Computed values

Formula; Symmetry; System; Theory; Remark; Result; expt.
rhombohedral LaY4Al2; #166; (10-11) surface plane, 13.5 Å film; v2-sregTM; -; calculated VBM–CBM gap 0.0 eV; -
Ni3B; Cmcm; -; SevenNet-l3i5 (machine-learned potential); -; V/N 9 Å3/atom; Ni3B (Pnma): volume = 9.48 Å³/atom (293 K, diffraction)
C6NH6Br3; P21/m; neutral C vacancy (site 6 of 6), 32-atom cell; r2SCAN+D3(BJ); -; "calculated largest energy gap near the Fermi level 2.424 eV; calculated energy separation between the highest filled and lowest empty states 0.701 eV"; -
CrPt4Cu3; C2/m; Au substituting for Cu (next to 4 Cr and 8 Pt), 1 in 12; MACE-MPA-0 (machine-learned potential); -; substitution energy 0.7 eV; -
hexagonal Ba4PdCuZn2; #187; (11-20) surface plane, 11.2 Å film; DFT-PBEsol; -; electronic DOS in a window of about ±0.2 eV centered on the Fermi energy 0.899 states/eV per atom; -
KInBr3; R3; -; hybrid DFT (HSE06); -; calculated VBM–CBM gap 2.4 eV; -
Fr2NaFeCl6; Fm-3m; (110) surface, 14.6 Å film; DFT-PBEsol; -; magnetic moment 0.5 Bohr magnetons per atom; -
NiCu2Al; R3m; (11-20) surface, 7.9 Å film; DFT-PBEsol; -; electronic DOS in a window of about ±0.2 eV centered on the Fermi energy 0.529 states/eV per atom; -
TiNbMoCo; Imm2; (100) surface, 11.1 Å film; DFT (r2SCAN); -; work function Φ 4.0 eV; -
orthorhombic ordered PbSi0.5Ge3.5; #44; -; DFT (r2SCAN); -; V/N 26 Å3/atom; -
Ti2Nb4N3; Cm; Hf substituting for Nb (site 3 of 3), 1 in 12; DFT (r2SCAN); -; electronic DOS in a window of about ±0.4 eV centered on the Fermi energy 0.409 states/eV per atom; -
trigonal TaWN; #157; neutral missing N atom (site 2 of 2), 27-atom cell; LAK; -; electronic DOS in a window of about ±0.4 eV centered on the Fermi energy 0.476 states/eV per atom; -
trigonal ordered YCuGe0.5Sn0.5; #156; (11-20) surface plane, 8.7 Å film; r2SCAN+SOC; doubtful; electronic DOS in a window of about ±0.2 eV centered on the Fermi energy 0.333 states/eV per atom; -
orthorhombic uranium diarsenide; #62; (010) surface plane, 5.7 Å film; DFT-PBEsol; -; magnetic moment 0.4 Bohr magnetons per atom; -
orthorhombic Ti6RuCu5; #35; -; HISS; -; calculated VBM–CBM gap 0.0 eV; -
FrAuSe; Cmcm; neutral Au vacancy, 24-atom cell; DFT (r2SCAN); -; "mean outward displacement of first-shell atoms from the defect site 0.136 Å; max. displacement of host atoms 0.331 Å"; -
monoclinic ordered Cd0.5Zn0.5S0.25Te0.75; #6; substitutional In on the Zn site (next to 4 Te), 1 in 8; DFT-PBEsol; -; "calculated largest energy gap near the Fermi level 0.635 eV; calculated energy separation between the highest filled and lowest empty states 0.000 eV"; -
L12 TaCo3; Pm-3m; (311) surface, 5.4 Å film; hybrid DFT (HSE06); -; magnetic moment 0.8 Bohr magnetons per atom; -
tetragonal Fe2AlB2; #127; -; hybrid DFT (HSE06); -; "electronic DOS in a window of about ±0.2 eV centered on the Fermi energy 0.112 states/eV per atom; spin polarization P close to the Fermi level 15.87 %; max. atomic spin moment m_s 1.746 μB"; Fe2AlB2 (Cmmm): ordered moment = 1.19 μB (powder, for Fe, 2 K, saturation magnetization per Fe atom)
hexagonal PtAg3; #187; -; HISS; -; electronic DOS in a window of about ±0.4 eV centered on the Fermi energy 0.260 states/eV per atom; -
In8Te2Se3S3; Cm; sheet, 2 layers; r2SCAN+D3(BJ)-ATM; -; directional harmonic mean hole mass ⟨1/m_h*⟩⁻¹ 0.323 m₀; -
tetragonal ScHfZnIn; #99; -; MACE-MPA-0 (machine-learned potential); without LO-TO splitting; ω_max(Γ) 189 1/cm; -
monoclinic Ga6PAs5; #8; (010) surface plane, 6.0 Å film; DFT (r2SCAN); -; "avg. NN distance r_NN 2.408 Å; slab thickness between the outermost nuclei 4.449 Å; shortest interatomic contact 2.379 Å"; -
KICl2; C2/c; (001) surface, 8.7 Å film; DFT (LDA); doubtful: it includes the strain energy of another functional's geometry; surface energy per unit area 0.1 J/m²; -
trigonal Li2TeF6; #162; -; DFT-PBEsol; doubtful; softest optical mode frequency at q = 0 (negative if unstable) 60.06 1/cm; -
beta-gallium monosulfide; #194; substitutional Ca on the Ga site, 1 in 16; r2SCAN+rVV10; -; "M_tot per cell 1 μB; max. atomic spin moment m_s 0.226 μB"; -
trigonal KLiMnCl6; #149; -; DFT-PBEsol; -; max. atomic spin moment m_s 2.762 μB; -
tetragonal Ti2Ru3Ga; #123; -; hybrid DFT (HSE06); -; calculated VBM–CBM gap 0.0 eV; -
tetragonal ordered Mg0.5Cd0.25Hg0.25Se; #82; -; DFT (r2SCAN); -; m_e* 0.16 m₀; -
tetragonal Cs2WOBrCl4; #107; -; DFT-PBEsol; -; V/N 29 Å3/atom; -
monoclinic LuZn12; #12; substitutional In on the Zn site (10-fold site), 1 in 24; r2SCAN+D3(BJ)-ATM; -; substitution energy 0.9 eV; -
rhombohedral Zr2Ni3Sn2; #160; -; DFT (r2SCAN); -; "cell length a 4.374 Å; unit-cell edge length c 21.55 Å"; -